hexagonal Gd₂O₂S; r2SCAN meta-GGA; highest spin magnetic moment among all atomic sites: 6.923 Bohr magnetons; vs observed: ordered moment 6.78 μB (powder, for Gd, 1.8 K, magnetisation plateau above 12 T)
Al₄NbTi in No. 216; r2SCAN meta-GGA; mass per unit volume: 4.364 g/cm3; ⟨d_NN⟩: 2.701 angstrom; unit-cell edge length a: 7.234 angstrom; average nearest-neighbor distance at the 16-coordinate Ti site: 3.032 angstrom
Ti3IrRhIn3 in P-6; BEEF-vdW; atomic volume: 18.1 Å^3/atom
CuMoZr₂ in No. 123; HSE06 hybrid DFT; N(E) within ~0.2 eV of E_F: 0.697 states/eV per atom; Fermi-surface average of v_F: 4.363 10⁵ m/s